DFT results

Crystal, Symmetry, Case, Functional, Remark, Result, measured
Cd4Mg3S4Se3, P1, "neutral vacant sulfur site (next to 1 Cd and 3 Mg), 28-atom supercell, referenced to the pure elements", PBEsol, -, formation enthalpy 3.52 eV, -
Co6HfSi6Ti2, Fmmm, -, r²SCAN, -, volumetric mass density 6.920 g/cm³; mean nearest-neighbor separation 2.324 Å; cell parameter a 5.166 Å; unit-cell parameter b 9.552 Å; c-axis length 15.49 Å; average nearest-neighbor distance around Ti (CN = 16) 2.913 Å, -
Br6Cs2Tc(110) slab, Fm-3m, 11.1 Å thick layer, r²SCAN+SOC, "doubtful: the average over energy may be far from the value at the Fermi level itself, and can even change the other way", density of states within about 0.2 eV of the Fermi energy 1.391 states/eV per atom, -
perovskite zinc metagermanate, Pnma, "silver on the zinc site, on 1 of 8 sublattice sites", HSE06, doubtful, calculated largest energy gap near the Fermi level 1.902 eV, -
Nb3Pt2Ti4, P-3m1, -, r²SCAN-L, -, density of states within about 0.2 eV of the Fermi energy 0.609 states/eV per atom, -
InMg2NaSe4, I-42m, -, r²SCAN, -, average electron effective mass 0.24 m_0, -
Ni4Rh(101) slab, I4/mmm, 10.0 Å thick layer, r²SCAN+rVV10, -, calculated E_gap 0.00 eV, -
CdPb2SeTe2, P3m1, "neutral cadmium antisite on the tellurium site (next to 6 Pb), 24-atom simulation cell", M06-SX, -, calculated largest energy gap near the Fermi level 0.569 eV; calculated highest occupied to lowest unoccupied eigenvalue gap 0.000 eV, -
Heusler Ni2MnSn, Fm-3m, -, MACE-MPA-0 (machine-learned potential), -, atomic volume 14.0 Å³ per atom, volume = 13.85 Å³/atom (diffraction)
CLaMo2Si2, P4/mmm, "tin on the silicon site, on 1 of 8 sublattice sites", PBEsol, -, density of states within about 0.4 eV of the Fermi energy 0.525 states/eV per atom, -
GeIrSr2, Amm2, "neutral vacant strontium site (next to 4 Ge and 3 Ir), 32-atom supercell, referenced to the pure elements", HSE06, doubtful: it includes the strain energy of another functional's geometry, formation enthalpy 1.96 eV, -
ordered Mg0.25Cd0.25Zn0.5S, I-42m, "mercury on the zinc site, on 1 of 8 sublattice sites", PBEsol+D3, doubtful: it includes the strain energy of another functional's geometry, substitution energy E_sub 1.06 eV, -